First-principles data

- Na₂Hf₃Cl₈ (sodium hafnium chloride) in R3̄m: r²SCAN+rVV10 DOS near E_F (about ±0.4 eV) 0.325 states/eV per atom
- KScO₂ (potassium scandium oxide) in R3̄m, -1.6% biaxial strain in the (0001) plane: MACE-MPA-0 (machine-learned potential) (remark: without LO-TO splitting) highest optical phonon frequency at Γ 514 cm-1
- ScIn₂P₂Bi in P6̄m2: r²SCAN+rVV10 DOS near E_F (about ±0.2 eV) 0.556 states/eV per atom
- Bi₄TeSe₃ in R3̄m: GFN1-xTB (tight binding) lowest ω_opt(Γ) (< 0 if imaginary) 60.23 cm-1
- HgSe (mercury selenide) in P6₃mc: PBEsol calculated density 7.999 g/cm³, mean NN distance 2.661 Å, lattice parameter along the a axis 4.345 Å, length of lattice vector c 21.30 Å, Se-site bond length averaged over the 4 nearest neighbours 2.661 Å; vs experimental value: HgSe (F-43m): density = 8.25 g/cm³ (300 K)
- TiCrC₂ (titanium chromium carbide) in R3̄m, +3% uniaxial strain along [11-20]: MACE-MPA-0 (machine-learned potential) ΔE vs. the undeformed cell 8.619 meV/atom, uniaxial tensile stress (negative in compression) 10.24 GPa
- SiSI₂ in C2/m: rVV10 mean first-shell distance ⟨R⟩ for the I site 2.798 Å
- HgO in F-43m: MACE-MPA-0+D3(BJ) (machine-learned potential) average volume per atom 18.3 Å^3/atom; vs experimental value: HgO (Imm2): volume = 16.13 Å³/atom (diffraction)
- Pb2ZrSnO6 in Fmm2: r2SCAN average volume per atom 14.1 Å^3/atom
- FeI2, sheet, +2.4% biaxial strain in its plane: r2SCAN work function Φ 5.14 eV
- Ni₁₂Lu₂AsP₆ in Pm: PBE average volume per atom 12.4 Å^3/atom
- cubic Mn3Ga in Fm-3m: vdW-DF-C09 (remark: not the ground state) DOS near E_F (about ±0.2 eV) 1.422 states/eV per atom, mean magnitude of the group velocity on the Fermi surface 1.561 10⁵ m/s, near-E_F spin polarization 33.90 %, largest local magnetic moment (spin contribution) 1.171 Bohr magnetons; vs experimental value: Mn3Ga (I4/mmm): ordered moment = 2 μB (powder, for Mn, neutron diffraction)
- InSb3Se3Te3 in Cm: PBE+D3(BJ) calculated density 6.246 g/cm³, mean NN distance 2.761 Å, lattice parameter along the a axis 14.67 Å, b-axis length 4.056 Å, length of lattice vector c 9.862 Å, lattice parameter β (conventional cell) 94.67 deg
- GeScInSe₄ in I4̄m2, +1% biaxial strain in the (001) plane: PET-MAD-S 1.6 (machine-learned potential) ΔE vs. the undeformed cell 2.102 meV/atom, mean in-plane stress σ_∥ (positive = tensile) 1.357 GPa
- GeC5Si2 in Cm, -1% uniaxial strain along [100]: MACE-MPA-0 (machine-learned potential) average volume per atom 9.6 Å^3/atom
- intermetallic HfMg₂ in Fd3̄m: PBEsol (remark: without LO-TO splitting) highest optical phonon frequency at Γ 447 cm-1
- Ruddlesden–Popper Nb₂SrLi₂O₇ in Cmcm, +0.75% biaxial strain in the (001) plane: HSE06@PBE calculated minimum direct energy gap 3.705 eV
- CaAsTe3 in R-3: PBE+D3(BJ) hole effective mass (harmonic mean over directions) 0.396 mₑ, G_VRH 11.17 GPa, VRH Young's modulus 27.00 GPa, c11 47.63 GPa, c12 15.58 GPa
- SnCdSeTe in P3m1: PBEsol average volume per atom 32.5 Å^3/atom
- Mg₃Zn₅O₈ (magnesium zinc oxide) in P3m1, +1% uniaxial strain along [1-100]: HSE06@PBE calculated E_g 2.90 eV
- Hg₅S₃Se₂ in I4̄m2: PET-OMAD-S (machine-learned potential) c44 21.46 GPa, VRH Poisson's ratio 0.384, polycrystalline longitudinal sound velocity 3.034 km s⁻¹, polycrystalline shear wave velocity 1.318 km s⁻¹, Θ_D (elastic) 148.3 K
- Cs₂BaPbCl₆ (cesium barium lead chloride) in P4/mmm: PBE+D3 formation energy from the elements -2.08 eV/atom
- NaSbSeTe, sheet, +2.4% uniaxial strain along a shortest lattice vector: PBEsol hole effective mass (harmonic mean over directions) 0.088 mₑ, ΔE vs. the undeformed cell 2.683 meV/atom, in-plane uniaxial stress (+ tensile, − compressive) 1.667 N/m
- GeSi2 in P3m1, +2% uniaxial strain along [0001], other dimensions held: GW (G0W0@PBE) calculated E_g 0.94 eV
- Cr₂SiO₄ in Fddd, +1.5% uniaxial strain along [001]: SevenNet-l3i5 (machine-learned potential) average volume per atom 11.7 Å^3/atom; vs experimental value: unstrained Cr2SiO4 (Fddd): volume = 10.89 Å³/atom (diffraction)
- MoWS₂Te₂ in Pm, -1.6% uniaxial strain along [010]: PBE+D3(BJ) maximum first-shell W–neighbour separation r_max 2.936 Å, average lateral strain 0.556 %
- YPb₂TaO₆ (yttrium lead tantalum oxide) in Amm2, +1.5% uniaxial strain along [010]: PET-OMAD-S (machine-learned potential) ΔE vs. the undeformed cell 1.266 meV/atom, uniaxial tensile stress (negative in compression) 1.742 GPa
- In₃GaSb₄ (indium gallium antimonide) in P4̄3m: PBEsol (remark: doubtful: it includes the strain energy of another functional's geometry) formation energy from the elements -0.06 eV/atom
- Ti₂W₂MoS₁₀ (titanium tungsten molybdenum sulfide), sheet: r2SCAN mean NN distance 2.401 Å, thickness excluding van der Waals radii 3.171 Å, lattice parameter along the a axis 3.227 Å, b-axis length 28.28 Å, Ti-site bond length averaged over the 6 nearest neighbours 2.434 Å
- MgNiO₂ (magnesium nickel oxide) in P3m1: PBEsol+U largest local magnetic moment (spin contribution) 1.723 Bohr magnetons
- MnTe (manganese telluride) in P6₃/mmc, +0.5% biaxial strain in the (11-20) plane: PBEsol average volume per atom 21.3 Å^3/atom; vs experimental value: unstrained MnTe (Fm-3m): volume = 26.73 Å³/atom (diffraction)
- AlB₃N₃P in Pmm2, at 4.5 GPa: PBE+D3(BJ) (remark: doubtful) hole effective mass (harmonic mean over directions) 0.455 mₑ